Calculated properties

Q: What does HSE06 give for YInSSe [R3m, #160]?
A: The computed minimum direct band gap is 2.441 eV.

Task: estimate the M06-HF result for tetradymite Bi₂Te₂S (+2.25% shear strain between [1-100] and [0001]).
Answer: computed minimum direct band gap 5.207 eV
Experimentally, unstrained Bi2Te2S (R-3m) has a band gap of 0.22 eV (polycrystal, from the Seebeck coefficient against temperature).

Q: What does HSE06 give for Ca₄AsSeSCl [I4̄m2, #119] (+1% uniaxial strain along [100], other dimensions held)?
A: The computed minimum direct band gap is 2.287 eV.

Task: estimate the PBEsol result for B₂NP [P4̄m2, #115] (-1.2% biaxial strain in the (110) plane).
Answer: computed minimum direct band gap 0.961 eV

Task: estimate the r²SCAN result for Na₂Ga₂SeTe₃ [C2, #5].
Answer: computed minimum direct band gap 2.072 eV

Q: What does r2SCAN0+SOC give for Ba₃BSbO₃ [P6₃/mmc, #194] (on the lattice of Sr3BSbO3)?
A: The computed minimum direct band gap is 3.035 eV.

Task: estimate the PBE0 result for ScIn₂AlN₄ [Amm2, #38] (at 8 GPa).
Answer: computed minimum direct band gap 3.268 eV

Q: What does HSE06 give for CsTiO₆Cl [P312, #149] (+2.4% biaxial strain in the (0001) plane, other dimensions held)?
A: The computed minimum direct band gap is 2.790 eV.

Task: estimate the EV93 result for bcc sulfur hexafluoride (at 2 GPa).
Answer: computed minimum direct band gap 6.991 eV

Task: estimate the HSEsol result for strontium orthogermanate [I4/mmm, #139] (+1.5% biaxial strain in the (001) plane).
Answer: computed minimum direct band gap 4.738 eV

Q: What does CAM-B3LYP give for MgPb2S3 [Immm]?
A: The computed minimum direct band gap is 4.387 eV.

Q: What does mBJ give for Mg₂CdZnSe₄ [R3m, #160] (on the lattice of Mg2CdZnS4)?
A: The computed minimum direct band gap is 2.910 eV.

Task: estimate the evGW0@r2SCAN result for CsBiS₂ [R3m, #160].
Answer: computed minimum direct band gap 2.527 eV
Measurements on CsBiS2 (β, CsSbS2 type, P21/c) find a band gap of 1.43 eV.

Q: What does PBEsol give for SrMn₂Sb₂ [I4/mmm, #139] (at 0.5 GPa) (remark: doubtful: the gap is so narrow that the bands may be crossed or inverted)?
A: The computed minimum direct band gap is 0.531 eV.

Q: What does PBEsol+SOC give for K₂HfCl₂I₄ [C2/m, #12]?
A: The computed minimum direct band gap is 1.998 eV.

Q: What does HSE06 give for CaMg₂H₆ [P4/mmm, #123] (+1.6% biaxial strain in the (110) plane)?
A: The computed minimum direct band gap is 3.467 eV.